First-principles data

1. GdSb5O12 (space group R-3m, #166): r²SCAN electron mass (in the ab plane) 18 m_e, electron mass (along c) 11 m_e
2. MgTi4S8 (space group C2/m, #12): r²SCAN colour CIELAB (L*) 63, colour CIELAB (a*) 3, colour CIELAB (b*) 16, colour CIELAB (C*) 17
3. Ba4GdPt3O12 (space group C2/m, #12): r²SCAN states at the Fermi level per eV per atom of its element (Ba 5d) 0.057, states at the Fermi level per eV per atom of its element (Gd 5d) 0.020, states at the Fermi level per eV per atom of its element (Gd 4f) 0.071, states at the Fermi level per eV per atom of its element (Pt 5d) 0.97, states at the Fermi level per eV per atom of its element (O 2p) 0.35
4. Zr3RhIrIn3 (space group P-6, #174): r²SCAN volume 20.1 Å³/atom
5. HfTiFeRu (space group P4mm, #99): r²SCAN states at the Fermi level per eV per atom of its element (Hf 5d) 0.22, states at the Fermi level per eV per atom of its element (Ti 3d) 0.27, states at the Fermi level per eV per atom of its element (Fe 3d) 0.23, states at the Fermi level per eV per atom of its element (Ru 4d) 0.12
6. nickel dithiocyanate (space group C2/m, #12): r²SCAN+rVV10 largest spin moment within a sphere 1.46 μB; vs observed: ordered moment 1.75 μB (for Ni, at 1.5 K, by neutron diffraction, on a powder)
7. Cs3Tl3PbCl8 (space group R-3m): r²SCAN+rVV10 electrons per atom (filled shells, Cs 5p) 6.0, band centre from the valence band top (filled shells, Cs 5p) -6.74 eV, electrons per atom (filled shells, Tl 6s) 2.0, band centre from the valence band top (filled shells, Tl 6s) -2.86 eV, electrons per atom (filled shells, Tl 6p) 0.7, electrons per atom (filled shells, Pb 6s) 2.0
8. V11Ge8 (space group Pnma, #62): r²SCAN elastic constant (C11) 267 GPa, elastic constant (C12) 46.5 GPa, elastic constant (C13) 74.6 GPa, elastic constant (C22) 278 GPa, elastic constant (C23) 41.5 GPa, elastic constant (C33) 292 GPa
9. Zr2FePtSb2 (space group I-42d, #122): r²SCAN electron density of states mass 3.9 m_e, effective density of conduction states at 300 K 1.9e+20 per cm³, distance to the next conduction band 0.00 eV, hole mass 1.6 m_e, hole density of states mass 4.4 m_e, effective density of valence states at 300 K 2.3e+20 per cm³
10. AgPb2NpS5 (space group Cmc21): r²SCAN+rVV10 electrons per atom (filled shells, Ag 4d) 9.7, band centre from the valence band top (filled shells, Ag 4d) -3.48 eV, electrons per atom (filled shells, Pb 6s) 1.9, band centre from the valence band top (filled shells, Pb 6s) -6.96 eV, electrons per atom (filled shells, Pb 6p) 1.5, electrons per atom (filled shells, Np 6d) 2.6
11. Ca2Si9B36C (space group Cm): r²SCAN elastic constant (C44) 132 GPa, elastic constant (C55) 137 GPa, elastic constant (C66) 87.6 GPa, elastic constant (C15) -1.2 GPa, elastic constant (C25) 10.2 GPa, elastic constant (C35) 13.3 GPa
12. MnPd8Au2 (space group C2/m): r²SCAN site moments (Mn) 4.20 μB, site moments (Au) 0.04 μB
13. SrMg8Ir4 (space group I4/mmm): r²SCAN states at Fermi level with spin-orbit coupling 0.54 per eV per atom
14. C6H2Cl3NO2 (space group P-1, #2): HSE calculated band gap 3.48 eV
15. VZn (space group P21/m, #11): r²SCAN plasma frequency 1.96 eV, rms Fermi velocity 1.90 ×10⁵ m/s, resistivity times mean free path 27.1 ×10⁻¹⁶ Ω m², lowest plasma frequency 1.21 eV, highest plasma frequency 2.86 eV, resistivity times mean free path along best axis 13.6 ×10⁻¹⁶ Ω m²
16. LiRaYS3 (space group Cmcm, #63): r²SCAN electron mass (along a) 0.32 m_e, electron mass (along b) 0.60 m_e, electron mass (along c) 0.83 m_e